First-principles data

According to SevenNet-l3i5 (machine-learned potential), YTaS4 [C2/c] (remark: without LO-TO splitting) has an ω_max(Γ) of 413 cm⁻¹.

At the Stillinger-Weber (force field) level, HgZnTe2 [P-4m2] (-0.75% [110] uniaxial strain) (remark: without LO-TO splitting) shows an ω_max(Γ) of 261 cm⁻¹.

At the CHGNet 0.3.0 (machine-learned potential) level, L10 PdPt [P4/mmm] (remark: without LO-TO splitting) shows an ω_max(Γ) of 143 cm⁻¹.

When NiS (R3m) is measured, the highest zone-centre phonon is 370 cm⁻¹ (Raman). According to DFT (r2SCAN), NiAs-type NiS (remark: without LO-TO splitting) has an ω_max(Γ) of 296 cm⁻¹.